DFT results

Formula; Space group; Case; Method; Calculated minimum direct energy gap [eV]; experimental value
1T-hafnium(IV) selenide; -; -1% (0001) biaxial strain; r2SCAN+rVV10; 1.745; unstrained HfSe2 (1T, P-3m1): smallest direct gap = 2.02 eV (reflectivity)
Si3GeO8; #47; ε_[100] = +0.5%, uniaxial; r²SCAN; 4.816; -
beta-tin difluoride; #19; ε_[100] = +2%, uniaxial; HSE06@PBE; 4.854; -
ScAl3O6; #8; using the GaAl3O6 cell parameters; r²SCAN; 4.652; -